DFT results

hexagonal-diamond germanium, at 4.5 GPa / HSE06 / calculated E<sub>gap</sub>: 0.49 eV
Cr<sub>3</sub>Ge in No. 223, under uniaxial strain of -3% in the [110] direction, other dimensions fixed / PBE / calculated E<sub>gap</sub>: 0.00 eV; vs lab value: unstrained Cr3Ge (A15, Pm-3n): band gap 0 eV (a metal, no gap)
PbTiS<sub>3</sub> in No. 221, at 6 GPa / PW91 / calculated E<sub>gap</sub>: 0.00 eV
K<sub>2</sub>Hf<sub>2</sub>O<sub>5</sub> in No. 52, -2.25% equibiaxial strain in (001) / PBEsol / calculated E<sub>gap</sub>: 4.46 eV
Ca<sub>2</sub>NH (calcium nitride hydride) in No. 164, in the Ca<sub>2</sub>NF lattice / PBE / calculated E<sub>gap</sub>: 1.75 eV
ordered Sc<sub>0.8</sub>Al<sub>0.2</sub>N in No. 12 / LDA (remark: doubtful: the gap is so narrow that the bands may be crossed or inverted) / calculated E<sub>gap</sub>: 0.09 eV
ZrSe<sub>2</sub> (zirconium diselenide) in No. 164 / r²SCAN / calculated E<sub>gap</sub>: 0.32 eV; vs lab value: band gap 1.12 eV (single crystal, optical absorption)
Sr2ZnS3 in Pnma / PBE / calculated E<sub>gap</sub>: 2.43 eV